DFT results

Nb<sub>3</sub>W<sub>3</sub>Mo<sub>2</sub> (#35); r²SCAN; volume 16.5 Å³/atom
In<sub>2</sub>B<sub>2</sub>As<sub>3</sub>Bi (#42); GGA-PBEsol; density of states within about 0.2 eV of the Fermi level 0.417 states/eV per atom
GdSb<sub>2</sub>O<sub>4</sub>Cl (#123); MACE-MPA-0 (machine-learned potential); shear modulus (Hill average) 35.01 GPa; Young's modulus (Hill average) 91.68 GPa; elastic constant C11 180.2 GPa; elastic constant C12 93.00 GPa; elastic constant C13 35.03 GPa; elastic constant C33 96.22 GPa
C<sub>16</sub>H<sub>30</sub>Si<sub>2</sub> (#2), at 1.5 GPa; GGA-PBEsol (remark: doubtful); electron effective mass 4.10 m_e
PtCoCu<sub>2</sub>Al<sub>6</sub> (#156); WC (remark: doubtful: it includes the strain energy of another functional's geometry); formation energy -0.51 eV/atom
ZrSeS4 (P2/m); PET-OMAD-S+D3(BJ) (machine-learned potential); shear modulus (Hill average) 27.72 GPa; Young's modulus (Hill average) 69.34 GPa; Poisson's ratio (Hill average) 0.251
BaScAgSe<sub>3</sub> (#11), +1.6% biaxial strain in the (001) plane; r²SCAN; longest distance from Ba to its first shell of neighbours 3.409 Å; strain normal to the (001) plane -1.183 %
KPdF<sub>6</sub> (#166); r²SCAN; lattice constant a 7.415 Å; lattice constant c 7.191 Å; density 3.776 g/cm³; mean distance to the nearest neighbour 1.994 Å; shortest distance from K to its first shell of neighbours 2.764 Å; longest distance from K to its first shell of neighbours 2.907 Å
AgCu<sub>2</sub>GaTe<sub>4</sub> (#38); GGA-PBEsol; density of states within about 0.4 eV of the Fermi level 0.472 states/eV per atom; energy relative to the I-42m order 5.083 meV/atom
Ti<sub>2</sub>CoPd<sub>2</sub>Si<sub>4</sub> (#164); LDA; density of states within about 0.2 eV of the Fermi level 0.574 states/eV per atom
CuCoSe<sub>2</sub> (#115); rVV10 (remark: not the ground state; without LO-TO splitting); highest zone-center phonon 238 cm-1
Ni<sub>7</sub>Sn (#225); GGA-PBEsol; lattice constant a 7.157 Å; density 9.595 g/cm³; mean distance to the nearest neighbour 2.530 Å
KBiHf<sub>2</sub>O<sub>6</sub> (#146); revTPSS; hole mass (harmonic mean over directions) 3.500 m_e; median energy of the optical transitions 6.969 eV
BaCuGa<sub>3</sub> (#107), +0.8% biaxial strain in the (001) plane; PET-OMat-S (machine-learned potential); volume 22.2 Å³/atom
Fe2Cr3O12 (P21/c); HISS (remark: not the ground state); largest spin moment on one atom 4.236 μB
W<sub>2</sub>Nb<sub>2</sub>C<sub>3</sub> (#12), on the lattice of Ta2Nb2C3; GGA-PBEsol; density of states within about 0.2 eV of the Fermi level 0.416 states/eV per atom
C<sub>4</sub>H<sub>10</sub>Cl<sub>2</sub>N<sub>10</sub>Zn (#15), +3.6% biaxial strain in the (001) plane; HSE06+D3 (remark: doubtful); hole mass (harmonic mean over directions) 7.590 m_e
BiS<sub>2</sub> (bismuth disulfide) (#12), at 1 GPa; GGA-PBEsol; hole mass (harmonic mean over directions) 0.300 m_e
CuTa<sub>2</sub>Sb<sub>3</sub> (#115); optB88-vdW; volume 20.4 Å³/atom
Cu2HgGeSeTe3 (Cm), +1.2% biaxial strain in the (001) plane; r²SCAN; density of states within about 0.2 eV of the Fermi level 0.055 states/eV per atom; energy relative to the unstrained cell 1.310 meV/atom; mean in-plane stress, positive in tension 0.684 GPa
NbPt<sub>2</sub>Al<sub>3</sub> (#123); PET-OMat-S (machine-learned potential); shear modulus (Hill average) 46.01 GPa; Young's modulus (Hill average) 126.2 GPa; elastic constant C11 216.1 GPa; elastic constant C12 123.6 GPa; elastic constant C13 153.7 GPa; elastic constant C33 184.8 GPa
monoclinic NbTe2 (C2/m); GGA-PBEsol; volume 25.1 Å³/atom [measured: volume = 26.20 Å³/atom (diffraction)]
infinite-layer PrNiO<sub>2</sub>; HSEsol; largest spin moment on one atom 1.899 μB
C<sub>2</sub>H<sub>3</sub>P (#36); vdW-DF2; volume 14.3 Å³/atom
Al<sub>4</sub>P<sub>3</sub>As (#160); DD-RSH-CAM; theoretical smallest direct gap 3.301 eV
LaZn5 (F-43m); GGA-PBEsol; density of states within about 0.2 eV of the Fermi level 0.417 states/eV per atom
V<sub>3</sub>FeN (#63); GGA-PBEsol; theoretical band gap 0.00 eV
La<sub>4</sub>Y<sub>2</sub>Si<sub>3</sub>Se<sub>3</sub> (#12); optB88-vdW; theoretical band gap 0.00 eV
CdMoF<sub>6</sub> (#148); MACE-MPA-0 (machine-learned potential) (remark: doubtful: it relaxed to a cell whose proportions differ from the given one's by over 8%); volume 18.8 Å³/atom
Nb2Cu5Al (Pmmm); r²SCAN; volume 13.9 Å³/atom
MoPt<sub>3</sub>S<sub>8</sub> (#12); r2SCAN+rVV10 (remark: not the ground state); density of states within about 0.4 eV of the Fermi level 0.182 states/eV per atom; spin polarisation near the Fermi level 61.89 %; largest spin moment on one atom 1.499 μB
CaPbTe<sub>2</sub> (#123), on the lattice of CaSnTe2; HSE (remark: doubtful); theoretical band gap 1.32 eV